PET-OMat-S (machine-learned potential) gives MoN (P6_3/mmc, #194) an average volume per atom of 10 A^3/atom. As measured, MoN (P63mc) has a volume of 10.01 Å³/atom (diffraction).